Computed values

According to DFT (PBE), Zr$_{5}$B$_{6}$H$_{4}$ in R$\bar{3}$m has a bulk modulus B$_{0}$ of 195 GPa.
According to DFT (r2SCAN), rhombohedral NiSe has a bulk modulus B$_{0}$ of 74 GPa.
At the DFT (PBE) level, Tm$_{3}$Mg$_{4}$Ag$_{2}$ in P$\bar{6}$2m shows a bulk modulus B$_{0}$ of 53 GPa.
According to DFT (r2SCAN), Pd$_{7}$TlB in F$\bar{4}$3m has a bulk modulus B$_{0}$ of 161 GPa.
According to DFT (r2SCAN), LuTiBi in I4/mmm has a bulk modulus B$_{0}$ of 69 GPa.
According to DFT (r2SCAN), VMoOsB$_{6}$ in P3m1 (non-spin-polarized) has a bulk modulus B$_{0}$ of 311 GPa.
At the r2SCAN+rVV10 level, ordered Cs$_{0.5}$Li$_{0.5}$ZnBr$_{3}$ in P1 shows a bulk modulus B$_{0}$ of 16 GPa.
According to DFT (PBE), YNi$_{2}$Si$_{2}$ in I4/mmm has a bulk modulus B$_{0}$ of 137 GPa.
At the DFT (r2SCAN) level, Co2CeB2C in I4/mmm, No. 139 shows a bulk modulus B$_{0}$ of 213 GPa.
According to DFT (r2SCAN), BaAgSb in P6$_{3}$/mmc has a bulk modulus B$_{0}$ of 43 GPa.
At the DFT (PBE) level, CaMg in Pm$\bar{3}$m (non-spin-polarized) shows a bulk modulus B$_{0}$ of 25 GPa.
At the r2SCAN+rVV10 level, Hg$_{3}$O$_{2}$ in P2$_{1}$/c shows a bulk modulus B$_{0}$ of 44 GPa.
According to DFT (r2SCAN), Ti6InPb in Fm-3m has a bulk modulus B$_{0}$ of 102 GPa.
At the DFT (r2SCAN) level, KSb(PO4)2 in R-3 shows a bulk modulus B$_{0}$ of 29 GPa.
According to DFT (r2SCAN), NaScF$_{4}$ in P3 has a bulk modulus B$_{0}$ of 93 GPa.
According to DFT (r2SCAN), CaIr4Zn2Ge2 in I4mm has a bulk modulus B$_{0}$ of 164 GPa.
According to DFT (r2SCAN), CaZnGe in P6$_{3}$/mmc has a bulk modulus B$_{0}$ of 57 GPa.
According to r2SCAN+rVV10, Sc$_{2}$ClF$_{5}$ in P2/m has a bulk modulus B$_{0}$ of 42 GPa.
According to DFT (r2SCAN), Ti$_{2}$W$_{2}$N$_{3}$ in R$\bar{3}$m has a bulk modulus B$_{0}$ of 330 GPa.
According to DFT (r2SCAN), Gd$_{2}$NiSb$_{2}$ in P6$_{3}$mc has a bulk modulus B$_{0}$ of 78 GPa.
According to DFT (PBE), CrCoB2 in Pmc21 has a bulk modulus B$_{0}$ of 280 GPa.
At the DFT (PBE) level, Ta13Sn3 in Fm-3 shows a bulk modulus B$_{0}$ of 179 GPa.
Experimentally, ErVO4 (I41/a) has a bulk modulus of 146 GPa (single crystal, single-crystal XRD in helium). According to DFT (PBE), scheelite-type ErVO$_{4}$ has a bulk modulus B$_{0}$ of 147 GPa.
At the DFT (r2SCAN) level, EuSbO$_{4}$ in C2/c shows a bulk modulus B$_{0}$ of 139 GPa.